First-principles data

Task: estimate the DFT (LDA) result for tetragonal Al₄PAs₂Sb in P4̄2m.
Answer: average volume per atom 23.2 A^3/atom

Task: estimate the PBEsol+D3 result for orthorhombic Al₂BaO₄ in Ama2.
Answer: E_form -3.17 eV per atom
As measured, Al2BaO4 (P63) has a formation enthalpy of -2326 kJ/mol.

Q: What does DFT (LDA) give for D019 Ti3Sn in P63/mmc?
A: The density of states within about 0.2 eV of the Fermi energy is 1.045 states/eV per atom.

Task: estimate the hybrid DFT (HSE06) result for W4Ag in I4/mmm.
Answer: density of states within about 0.2 eV of the Fermi energy 0.650 states/eV per atom

Task: estimate the DFT (LDA) result for tetragonal BeZnGe₂Bi₄ in I4̄.
Answer: density of states within about 0.2 eV of the Fermi energy 0.112 states/eV per atom

Q: What does DFT (r2SCAN) give for monoclinic Al₂GaScInN₅ in Cm?
A: The static k value is 10.3.

Task: estimate the DFT (r2SCAN) result for Ta2Al3In in Fmmm.
Answer: frequency of the lowest Γ-point optical mode (negative values denote imaginary frequencies) 45.41 cm^-1

Q: What does r²SCAN+rVV10 give for PbMgSe2 in R3m?
A: The calculated electronic band gap is 1.72 eV.

Q: What does DFT (r2SCAN) give for tetragonal AgTaHf in P4/nmm (remark: without LO-TO splitting)?
A: The highest Γ-point phonon frequency is 174 cm^-1.

Task: estimate the DFT (PBEsol) result for W.
Answer: density of states within about 0.2 eV of the Fermi energy 0.464 states/eV per atom, mean carrier speed at the Fermi energy 8.192 10⁵ m/s, isotropically averaged Drude plasma energy 7.788 eV and direction-averaged ρλ 7.986 10⁻¹⁶ Ω m²
Experimentally, W (Im-3m) has a plasma energy of 6.41 eV (Drude fit by eye to infrared optical constants). Experimentally, W (Im-3m) has a product of resistivity and mean free path of 10.1 10⁻¹⁶ Ω m² (film, by Fuchs' model, Fuchs-Sondheimer fit of resistivity against thickness).

Task: estimate the DFT (r2SCAN) result for cubic Zn₂AlBa in Fm3̄m.
Answer: ρ 5.231 g/cm³, mean nearest-neighbour distance 3.122 Å, lattice parameter a 7.209 Å and avg. NN distance at the Al site (8 neighbors) 3.122 Å

Task: estimate the B3LYP result for orthorhombic ZnCu₂GeS₂Se₂ in Fmm2.
Answer: calculated minimum direct energy gap 1.272 eV
When ZnCu2GeS2Se2 (alloy, I-4) is measured, the band gap is 1.69 eV (film, external quantum efficiency edge).

Q: What does DFT (PBEsol) give for monoclinic GaCd₃In₂Zn₂Sr₂ in C2?
A: The average volume per atom is 23.7 A^3/atom.

Task: estimate the hybrid DFT (HSE06) result for Be2Sn2P3As in C2.
Answer: E_form -0.28 eV per atom

Q: What does DFT (LDA) give for orthorhombic SnCdCu₂S₂Te₂ in Fmm2 (at p = 2 GPa)?
A: The average volume per atom is 23.6 A^3/atom.

Task: estimate the DFT (r2SCAN) result for tetragonal In₂CuPSe₂ in I4̄m2 (at p = 8 GPa).
Answer: average volume per atom 22.6 A^3/atom